Computed values

When Co0.5Zn0.5Fe2O4 (alloy, Fd-3m) is measured, the saturation moment per atom is 0.8286 μB (nanostructure, 4 K, VSM to 10 T). When ZnCoFe4O8 (F-43m) is calculated with DFT-HSE06, the largest atomic magnetic moment is 4.05 μ_B, the magnetisation μ_0M is 1.32 T and the energy of the lowest non-ferromagnetic order relative to the ferromagnetic state is -55 meV per magnetic atom.
We ran r²SCANh on NiCu2SiO5 (C2/m) and found that its largest atomic magnetic moment is 1.71 μ_B, its magnetisation μ_0M is 0.00 T and its energy of the lowest non-ferromagnetic order relative to the ferromagnetic state is -2.3 meV per magnetic atom.